Simulation summary

Crystal, Symmetry, Case, expt., Theory, Remark, Result
HfTa2C3, P-3m1, -, -, r²SCAN, -, "near-Fermi-level density of states (DOS, window half-width ≈ 0.4 eV) 0.268 states/eV per atom"
K2CaC2O6, R-3m, -1% biaxial strain in the (0001) plane, -, LDA, -, E_strain 1.171 meV atom⁻¹; mean biaxial stress (tension positive) -1.454 GPa
Ti2Cd, I4/mmm, -, volume 18.36 Å³/atom (diffraction), TPSS, -, cell volume per atom 18 A^3/atom
NbAs, I41md, -, "bulk modulus 179.6 GPa (tetragonal, powder, 300 K, high-pressure XRD)", SevenNet-0 (machine-learned potential), -, bulk modulus K 143 GPa
Co2FeAl, Fm-3m, -, -, EAM (force field), -, cell volume per atom 12 A^3/atom
β-quartz SiO2, -, -, SiO2 (phase not stated): band gap 9.0 eV (300 K), LDA, -, computed energy band gap 5.4 eV
LiAgCuTe2, C2/m, -, -, r²SCAN, doubtful: it includes the strain energy of another functional's geometry, formation energy per atom -0.1 eV atom⁻¹
L12 PtNi3, -, lattice fixed to that of PtCu3, -, EAM (force field), -, longitudinal wave speed cL in a polycrystal 4.460 km/s; transverse wave speed cT in a polycrystalline solid 2.162 km/s; Debye temperature from elastic constants 317.7 K
MnCo3PbGa3, R3, -, -, optB88-vdW, -, highest spin magnetic moment among all atomic sites 3.063 μB
Mg4SnSeTe4, R3m, -, -, PET-OMAD-S (machine-learned potential), -, cell volume per atom 26 A^3/atom
InGaNAs, P3m1, +3% axial strain in the [0001] direction, -, PBEsol, -, lattice parameter along the a axis 3.722 Å; lattice parameter c 6.373 Å; volumetric mass density 5.938 g cm⁻³; mean distance to the closest neighbouring atom 2.142 Å; smallest first-neighbour distance of arsenic 2.395 Å; d_max from As to its first coordination shell 2.702 Å
MgAg2, Cmcm, under 4 GPa, -, PBEsol, -, lowest zone-centre optic mode frequency (negative when imaginary) 69.36 1/cm